Simulation summary

Calculations on monoclinic Cd2Ti2P3Cl3 (space group C2/m) (at 6 GPa) with PBEsol0 yield a computed band gap of 1.2 eV.
With PBEsol, we obtain for PtNi3Pd2Si2 (space group Pm) a DOS within ~0.2 eV of E_F of 0.497 states/eV per atom.
With PBEsol, we obtain for monoclinic Fe4CoPt2Ni (space group Cm) (biaxially strained by -2.25% in the (001) plane) a V/N of 12 Å³/atom.
Calculations on alpha-Li3Sb with PBEsol yield an a of 4.643 Å, a c of 8.258 Å, a crystallographic density D_x of 3.071 g/cc and a mean distance to the closest neighbouring atom of 2.681 Å. In experiments on Li3Sb (P63/mmc), a = 4.7, c = 8.31 Å (Na3As type) and the density is 2.96 g/cm³ (α, Na3As type, high-temperature modification).
Calculations on tetragonal Pb2ZrTiO6 (space group P4mm) (biaxially strained by -2% in the (001) plane) with PBE yield a lattice strain Δd/d_0 of the (001) planes of 6.373 %.
Calculations on Mo2S3Se (space group P3m1) (+3% biaxial strain in the (0001) plane) with LDA (remark: doubtful: the gap is so narrow that the bands may be inverted) yield an electron effective mass m* of 0.58 mₑ.
Calculations on β-brass (CuZn) (space group Pm-3m) with PET-OMat-S (machine-learned potential) yield an E_f of -0.1 eV/atom. In the lab, it shows a formation enthalpy of -23 kJ/mol.
With HSE06@PBE, we obtain for orthorhombic Sb2AsClI2 (space group Pmc21) a computed band gap of 0.8 eV.
Calculations on trigonal Pb3Si5C4 (space group P3m1) with PBE yield a DOS within ~0.4 eV of E_F of 0.199 states/eV per atom.
Calculations on orthorhombic TlAlPAs (space group Pmm2) with PBE yield a wavenumber of the lowest-lying optical phonon at the Brillouin zone centre (negative if imaginary) of 60.71 cm⁻¹.
Calculations on CoNiCuSn (space group P21/m) (+1.5% uniaxial strain along [001], other dimensions held) with MACE-MPA-0 (machine-learned potential) yield an E(ε) − E(0) of 2.075 meV/atom and a uniaxial normal stress (compression negative) of 3.181 GPa.
With PET-OMat-S (machine-learned potential), we obtain for delta-MoN (space group P63mc) a V/N of 10 Å³/atom. Measurements on MoN (P63mc) find a volume of 10.01 Å³/atom (diffraction).
With MACE-MPA-0 (machine-learned potential), we obtain for cubic LiMg2Zn (space group Fm-3m) (keeping the LiMg2Hg lattice) a bulk modulus B_0 of 23 GPa.
Calculations on La2BiAlO6 (space group P-6m2) with r2SCAN yield a crystallographic density D_x of 6.418 g/cc, a mean distance to the closest neighbouring atom of 2.146 Å, an a of 3.878 Å, a c of 12.12 Å and an average Bi-site bond length (5 nearest neighbors) of 2.276 Å.
Calculations on monoclinic Pt4Ni4GeSi7 (space group Pm) with r2SCAN (remark: doubtful: it includes the strain energy of another functional's geometry) yield an E_f of -0.6 eV/atom.
With MACE-MPA-0 (machine-learned potential), we obtain for hexagonal ReO3 (space group P6322) (biaxially strained by +3% in the (0001) plane) an E(ε) − E(0) of 17.38 meV/atom and an average in-plane stress (tensile positive) of 7.777 GPa.